Formula & Symmetry & Case & Functional & Remark & Result & lab value \\
\hline
tetragonal Hg7 Mg1 Te8 & I$\bar{4}$2m & on the lattice of MgCd7Te8 & DFT-HSE06 & - & calculated E$_{g}$ 0.31 eV & - \\
tetragonal Li2 Mn1 Se4 Si1 & I$\bar{4}$2m & +1.5% biaxial strain in the (001) plane & PET-OMat-S (machine-learned potential) & - & E$_{strain}$ 2.015 meV/atom; half-trace of the in-plane stress tensor (compression negative) 0.907 GPa & - \\
hexagonal Ge3 Ni7 Si1 & P$\bar{6}$m2 & - & DFT-HSE06 & - & DOS within ~0.4 eV of E$_{F}$ 0.368 states/eV per atom & - \\
NiAs-type PtSn & P63/mmc & - & SCAN & - & DOS within ~0.2 eV of E$_{F}$ 0.342 states/eV per atom; mean carrier speed at the Fermi energy 10.33 10⁵ m/s & - \\
rhombohedral Se6 Sn5 & R$\bar{3}$m & +1% biaxial strain in the (0001) plane & r²SCAN+rVV10 & - & average volume per atom 26.8 Å³/atom & - \\
KTe & Pbam & - & DFT-HSE06 & - & average volume per atom 36.7 Å³/atom & KTe (P63/mmc): volume 42.70 Å³/atom (diffraction) \\
orthorhombic Al2 Ga1 Pd3 Zr3 & Amm2 & - & MACE-MPA-0 (machine-learned potential) & doubtful: it relaxed to a cell whose proportions differ from the given one's by over 8% & bulk modulus B$_{0}$ 131 GPa & - \\
cubic krypton (Kr) & Fm$\bar{3}$m & at 1 GPa & rVV10 & doubtful & m$_{h}$* (harmonic average over directions) 1.330 mₑ & - \\
triclinic C$_{34}$H$_{26}$ & P$\bar{1}$ & at 0.5 GPa & TM & - & calculated E$_{g}$ 1.64 eV & - \\
rhombohedral phosphorus (P) & R$\bar{3}$m & at 6 GPa & HSE06+D3 & - & lattice parameter a 7.271 Å; c lattice constant 9.864 Å; ρ 2.733 g/cm^3; mean nearest-neighbour distance 2.174 Å; shortest P–neighbor distance in the first coordination shell 2.174 Å; longest P–neighbour distance in the first coordination sphere 2.175 Å & P (cubic P4, I-43m) at ambient pressure: density 1820 kg/m³ (298 K) \\
monoclinic Al2 Ta1 Ti2 W3 & C2 & - & DFT (LDA) & - & calculated E$_{g}$ 0.00 eV & - \\
monoclinic Al7 P6 Sb1 & Cm & -0.75% uniaxial strain along [010] & PET-OMat-S (machine-learned potential) & - & average volume per atom 21.9 Å³/atom & - \\